First-principles data

## C15 Co2Zr, -0.8% uniaxial strain along [001]
SevenNet-0 (machine-learned potential) results
volume: 14 Å³ per atom
observed: unstrained Co2Zr (Fd-3m): volume = 13.89 Å³/atom (diffraction)

## KBSiS4 [I-4]
PET-OMAD-S (machine-learned potential) results
volume: 22 Å³ per atom

## TaCuN2 [I41/amd]
PET-MAD-S 1.6 (machine-learned potential) results
volume: 11 Å³ per atom
observed: TaCuN2 (R-3m): volume = 12.38 Å³/atom (293 K, diffraction)

## GeSnSeTe [R-3m]
PET-OMat-S (machine-learned potential) results
volume: 27 Å³ per atom

## Sc6InYN8 [R3m]
r2SCAN results
volume: 12 Å³ per atom

## CuGe2As3 [Cc]
PET-MAD-S 1.6 (machine-learned potential) results
volume: 22 Å³ per atom

## Y3O4I [P4/mmm]
r2SCAN results
volume: 18 Å³ per atom

## B4AsSb3 [I-42m]
PET-OMAD-S (machine-learned potential) results
volume: 17 Å³ per atom